Within PBE+U, KTlMnO₂ (Ama2) is found to have an average volume per atom of 20 A^3/atom.
Measurements on SiO2 (P42/mnm) find an optical gap of 8.75 eV (single crystal, 290 K, optical absorption threshold). β-quartz SiO₂ was studied in optB88-vdW, where its calculated minimum direct energy gap equals 5.845 eV.
Within DFT (PBE), InAlN2 (P3m1) (-2% biaxial strain in the (0001) plane) is found to have a cell length a of 3.280 Å, a lattice parameter c of 16.61 Å, a calculated density of 5.464 g/cc, a mean nearest-neighbour distance of 1.983 Å, a shortest Al–X distance (X in the first shell) of 1.876 Å and a distance from Al to its farthest first-shell neighbor of 1.979 Å.
In the lab, unstrained BaSnS2 (monoclinic, P21/c) shows a band gap of 2.4 eV. Within DFT (LDA), BaSnS₂ (P2₁/c) (uniaxial [010] strain of +2%) is found to have a calculated bandgap of 1.5 eV.